Calculated properties

| Formula | Space group | System | Functional | Remark | Result | observed |
|---|---|---|---|---|---|---|
| forsterite (dimagnesium silicate) | Pnma | - | SevenNet-0 (machine-learned potential) | - | volume 10.7 Å^3/atom | volume = 10.37 Å³/atom (298 K, diffraction) |
| ordered MoS1.5Se0.5 | P3m1 | - | GW (G0W0@PBE) | - | computed E_gap 1.12 eV | MoS1.5Se0.5 (alloy, P63/mmc): optical gap = 1.79 eV (1 layer, photoluminescence) |
| NaTaSO2 | P4/mmm | -1% biaxial strain in the (110) plane | r²SCAN | doubtful | orientationally averaged effective hole mass (harmonic average) 0.530 mₑ | - |
| tetragonal perovskite barium metatitanate | - | 4 GPa | GGA-PBEsol | - | average electronic part of the relative permittivity 6.483; direction-averaged n(0) 2.546 | BaTiO3 (P4mm) at ambient pressure: electronic permittivity = 5.76 (approximate, square of visible refractive index 2.4), refractive index = 2.4 (average index) |
| CoNiAl2 | P4/mmm | - | PET-OMat-S (machine-learned potential) | - | formation energy -0.62 eV/atom | - |
| Hf5CN4 | R-3m | +3% biaxial strain parallel to (0001) | PET-OMAD-S (machine-learned potential) | - | energy difference ΔE with respect to the unstrained lattice 27.76 meV atom⁻¹; ⟨σ_∥⟩ (tension positive) 12.25 GPa | - |
| ordered Sc0.6In0.4N | R-3m | - | PET-OMAD-S+D3(BJ) (machine-learned potential) | - | formation energy -1.30 eV/atom | - |
| Ba2Bi | I4/mmm | +2% biaxial strain parallel to (001) | GGA-PBE | - | strain component in the direction normal to (001) -0.878 % | - |
| Al3PAsSb | Imm2 | - | PET-MAD-S 1.6 (machine-learned potential) | - | K_0 64 GPa | - |
| BiGaSe2Te | P3m1 | - | r²SCAN+D3(BJ) | doubtful | lattice constant c 29.02 angstrom | - |
| Sc2S2Se | P-3m1 | - | PBE+D3(BJ) | - | formation energy -1.54 eV/atom | - |
| TaMo | Pm-3m | - | GGA-PBE | doubtful | ⟨v_F⟩ 8.039 10⁵ m/s | - |
| RuNiSi2 | P4/mmm | 6 GPa | GGA-PBE | without LO-TO splitting | highest phonon wavenumber at q = 0 (without LO–TO splitting) 452 1/cm | - |
| 1T-NiTe2 | P-3m1 | -2% biaxial strain in the (0001) plane | LDA | - | ⟨v_F⟩ 6.482 10⁵ m/s; energy difference ΔE with respect to the unstrained lattice 8.017 meV atom⁻¹; ⟨σ_∥⟩ (tension positive) -2.941 GPa | - |
| ordered CoGe0.5Si0.5 | P2_1 | [100] axis strained by +4.5%, remaining dimensions unchanged | GGA-PBEsol | - | computed E_gap 0.00 eV | - |
| Cd3SiS | P3m1 | - | r²SCAN | - | DOS near E_F (about ±0.2 eV) 0.394 states/eV per atom | - |